With DFT-LDA, we obtain for InAl2PAs2 in Imm2 (at 2 GPa) a volume of 22.4 Å³ per atom. In the lab, CdTe (F-43m) at ambient pressure shows a volume of 34.01 Å³/atom (diffraction). Calculations on wurtzite CdTe in P6₃mc (at 8 GPa) with PET-OMAD-S (machine-learned potential) yield a volume of 29.8 Å³ per atom.